First-principles data

With PBEsol, we obtain for PtNiS2 [Pmmm] (-1.5% biaxial strain in the (001) plane) a V/N of 16.4 A^3/atom.
With PET-OMAD-S+D3(BJ) (machine-learned potential), we obtain for Sn3SiGe4 [P3m1] ((11-20) biaxial strain, ε = -2.4%) a V/N of 25.1 A^3/atom.
Calculations on Ni3AuAl [P213] with PBE yield a V/N of 13.2 A^3/atom.
With PET-MAD-S 1.6 (machine-learned potential), we obtain for Bi2Se3O10 [C2/c] a V/N of 14.9 A^3/atom. As measured, it has a volume of 14.59 Å³/atom (173 K, diffraction).
Calculations on TaWC2 [C2/m] with PBEsol yield a V/N of 10.6 A^3/atom.
With LDA, we obtain for Ba2ZrSnO6 [Fm-3m] a V/N of 13.9 A^3/atom.
Calculations on TiVO4 [Cmmm] ((100) biaxial strain, ε = +0.8%) with PBEsol yield a V/N of 10.2 A^3/atom.
Calculations on MgZnO2 [R-3m] (-0.8% uniaxial strain parallel to [1-100]) with rev-vdW-DF2 yield a V/N of 9.8 A^3/atom.
With PBE+D3(BJ), we obtain for wurtzite ZnSe ((0001) biaxial strain, ε = +1.5%) a V/N of 23.1 A^3/atom. As measured, unstrained ZnSe (P63mc) has a volume of 22.39 Å³/atom (diffraction).
Calculations on Ca3SO6 [P21/m] with rev-vdW-DF2 yield a V/N of 13.5 A^3/atom.
Calculations on GeSi3C3Sn [Pm] (at a pressure of 7.5 GPa) with LDA yield a V/N of 13.0 A^3/atom.
With r2SCAN, we obtain for HfTi7Si8 [Pm] (-2.4% uniaxial strain along [100]) a V/N of 14.8 A^3/atom.
Calculations on ScTiO3 [Pm-3m] (at 4 GPa) with PBEsol yield a V/N of 10.8 A^3/atom.
Calculations on Pb3Si5 [Amm2] with PBEsol yield a V/N of 26.5 A^3/atom.
Calculations on Cs2AuLuI6 [P4/mmm] with PBE yield a V/N of 47.0 A^3/atom.
Calculations on GeBiSbS4 [R3m] with LDA yield a V/N of 22.1 A^3/atom.
With PBEsol, we obtain for wurtzite InN ((0001) biaxial strain, ε = +1.5%) a V/N of 15.8 A^3/atom. Measurements on unstrained InN (P63mc) find a volume of 15.39 Å³/atom (diffraction).
With PBEsol, we obtain for Tl2TaNbO6 [P4/mmm] (+2% uniaxial strain along [110]) a V/N of 13.3 A^3/atom.
Calculations on orthorhombic Ba2SmCu3O7 with MACE-MPA-0 (machine-learned potential) yield a V/N of 14.0 A^3/atom. As measured, Ba2SmCu3O7 (Pmmm) has a volume of 13.57 Å³/atom (diffraction).
Calculations on Cs4PbSnSe6 [Cm] (+2% biaxial strain in the (001) plane) with LDA yield a V/N of 38.0 A^3/atom.
With LDA, we obtain for defect chalcopyrite CdIn2Te4 [I-4] a V/N of 33.4 A^3/atom. When it is measured, the volume is 34.10 Å³/atom (diffraction).
Calculations on WRe [R-3m] (at a pressure of 16 GPa) with EAM (force field) yield a V/N of 14.2 A^3/atom.
Calculations on FeCoW2O8 [P2] with MACE-MPA-0 (machine-learned potential) yield a V/N of 11.9 A^3/atom.
With PBE, we obtain for Ta2As3P [Cm] a V/N of 17.8 A^3/atom.
Calculations on face-centered cubic Pd with TPSS yield a V/N of 14.9 A^3/atom. Experiment gives Pd (Fm-3m) a volume of 14.75 Å³/atom (diffraction).
With PBE+D3(BJ), we obtain for Li2TiWF12 [R-3m] ((0001) biaxial strain, ε = -3%) a V/N of 15.2 A^3/atom.
With WC, we obtain for MgTe [F-43m] a V/N of 33.4 A^3/atom. Experimentally, MgTe (P63mc) has a volume of 32.42 Å³/atom (diffraction).
Calculations on TiSi2O6 [C222] ((001) biaxial strain, ε = -1%) with PBE yield a V/N of 15.9 A^3/atom.
With PBE+D3, we obtain for LiAgIn2Te4 [I-4] a V/N of 33.1 A^3/atom.
With PBEsol, we obtain for Zr3HfO8 [Pmmm] a V/N of 10.8 A^3/atom.
Calculations on MoSi7C8 [R3m] (at a pressure of 4 GPa) with PBE yield a V/N of 10.6 A^3/atom.
Calculations on SnSiN2O [Cc] with r2SCAN yield a V/N of 14.9 A^3/atom.